DFT results

With PBE, we obtain for FePtPdNi (space group Cmmm) (-0.75% biaxial strain in the (001) plane) a net spin moment of 1.1 μB per atom.

Calculations on Li2TaNbO6 (space group C2) (-1.5% biaxial strain in the (001) plane) with MACE-MPA-0 (machine-learned potential) yield a strain energy per atom of 4.142 meV/atom and a direction-averaged in-plane stress σ_ip (positive for tension) of -3.607 GPa.

Calculations on a sheet of MoS2 with HSE06 yield an electron affinity χ of 3.9 eV.

With PBEsol, we obtain for ordered In0.25Ga0.75P (space group Cm) (+2.4% biaxial strain in the (100) plane) a harmonic average of the effective mass of holes over crystal directions of 0.215 m_e, a strain energy per atom of 12.43 meV/atom and a direction-averaged in-plane stress σ_ip (positive for tension) of 3.870 GPa.

Calculations on HfVAsP (space group Imm2) with optB88-vdW yield a net spin moment of 0.2 μB per atom.

With PBEsol, we obtain for Cd3TeO6 (space group P21/c) (remark: doubtful) a harmonic average of the effective mass of holes over crystal directions of 1.634 m_e.

Calculations on Ni3Cu3Sn2 (space group Pm) with PBE yield a d_min(Sn–first shell) of 2.655 Å and a distance from Sn to its farthest first-shell neighbor of 2.791 Å.

Calculations on Ni3Fe (space group R-3m) with PBE yield a mean atomic volume of 11 Å^3/atom. In experiments on Ni3Fe (Pm-3m), the volume is 11.14 Å³/atom (diffraction).

With PBE+D3(BJ), we obtain for AlCl3 (space group C2/m) (-0.75% biaxial strain in the (001) plane) an a of 5.899 Å, a lattice parameter b of 10.21 Å, a unit-cell parameter c of 6.198 Å, a ρ_calc of 2.495 g/cm^3, an average nearest-neighbor distance ⟨d_NN⟩ of 2.327 Å and a d_min(Cl–first shell) of 2.326 Å. In the lab, AlCl3 (C2/m) shows a = 5.914, b = 10.234, c = 6.148 Å (diffraction structure refinement, on the paper's own axes). In the lab, unstrained AlCl3 (C2/m) shows a density of 2.44 g/cm³ (given as relative density).

Calculations on BaSr2Zr3O9 (space group P-3m1) with MACE-MPA-0+D3(BJ) (machine-learned potential) (remark: without LO-TO splitting) yield a maximum zone-center phonon frequency (no LO-TO splitting) of 800 1/cm.

Calculations on ordered Si0.5Ge0.5 (space group P3m1) (-1% biaxial strain in the (10-10) plane) with PET-MAD-S 1.6 (machine-learned potential) yield a lowest zone-center optical phonon frequency (negative if imaginary) of 65.02 1/cm.

With PBE+D3(BJ), we obtain for ordered InP0.75As0.25 (space group R3m) (+1% biaxial strain in the (0001) plane) a mean atomic volume of 27 Å^3/atom.

With PBEsol, we obtain for Cd5HgSe6 (space group P-3m1) a mean atomic volume of 22 Å^3/atom.

With r2SCAN, we obtain for TiWAl6 (space group P4/mmm) (remark: without LO-TO splitting) a maximum zone-center phonon frequency (no LO-TO splitting) of 383 1/cm.

With HSE06, we obtain for ScGaAlN3 (space group I4mm) (-3% biaxial strain in the (001) plane) a theoretical band-gap energy of 1.9 eV.

With PET-OMAD-S+D3(BJ) (machine-learned potential), we obtain for zinc-blende AlP (space group F-43m) a theoretical Vickers hardness (H_v, empirical model) of 6.442 GPa, a longitudinal wave speed c_L in a polycrystal of 7.744 km s⁻¹, a transverse acoustic velocity v_T in polycrystalline form of 4.207 km s⁻¹ and a Θ_D (elastic) of 515.1 K. Experimentally, AlP (F-43m) has a Knoop hardness of 500 kgf/mm² (zincblende, 300 K) and a Debye temperature of 687 K (300 K).

With PET-MAD-S 1.6 (machine-learned potential), we obtain for NaIn5S8 (space group F-43m) a lowest zone-center optical phonon frequency (negative if imaginary) of 40.01 1/cm.

Calculations on AlB5N4P2 (space group Amm2) (at 4.5 GPa) with PBE+D3(BJ) yield a mean atomic volume of 10 Å^3/atom.

With r2SCAN, we obtain for ordered TiSi0.5Ge0.5 (space group C2/m) (remark: without LO-TO splitting) a maximum zone-center phonon frequency (no LO-TO splitting) of 353 1/cm.

With HSE06@PBE, we obtain for ordered CdS0.625Se0.375 (space group Pm) (+1% uniaxial strain along [001], other dimensions held) a theoretical band-gap energy of 1.7 eV.

Calculations on Ca3PbF8 (space group Pm-3m) with LDA (VWN) yield an electron effective mass m* of 1.07 m_e.

With PET-OMat-S (machine-learned potential), we obtain for Hf3VCN3 (space group I4mm) (-0.5% biaxial strain in the (001) plane) a mean atomic volume of 11 Å^3/atom.

Calculations on Ga2AlB3N6 (space group Amm2) (at 6 GPa) with PBE+D3(BJ) yield a theoretical E_g^dir of 2.310 eV.

Calculations on anatase (TiO2) (-3% biaxial strain in the (001) plane) with PBEsol yield a low-frequency dielectric constant of 32. Experimentally, unstrained TiO2 (anatase, I41/amd) has a static permittivity of 31 (average over directions).

With PBEsol, we obtain for CoNi2B3 (space group C2/m) a density of states N(E) averaged over approximately E_F ± 0.4 eV of 0.371 states/eV per atom.

Calculations on CoPd2As (space group Pnma) with PBE yield an enthalpy of formation of -0.1 eV atom⁻¹.

With HSE06@PBE, we obtain for LaLuAl2O6 (space group Fm-3m) a theoretical E_g^dir of 5.014 eV.

Calculations on ordered Sn0.5Si0.5O2 (space group Cmmm) (+3.6% shear strain between [100] and [001]) with PBE yield a strain energy per atom of 8.112 meV/atom and a tangential stress of 7.055 GPa.

With PBEsol, we obtain for In2PN (space group R3m) a mean atomic volume of 20 Å^3/atom.

With GW (G₀W₀@LDA), we obtain for HfPtS4 (space group P2/m) (+1.6% biaxial strain in the (001) plane) a theoretical band-gap energy of 1.4 eV.

With PBEsol, we obtain for YSc2InN4 (space group I-4m2) (-0.75% biaxial strain in the (001) plane) a mean atomic volume of 12 Å^3/atom.

Calculations on 2H-TaS2 (space group P63/mmc) with r2SCAN+rVV10 yield a mean atomic volume of 19 Å^3/atom. Experiment gives it a volume of 19.18 Å³/atom (diffraction).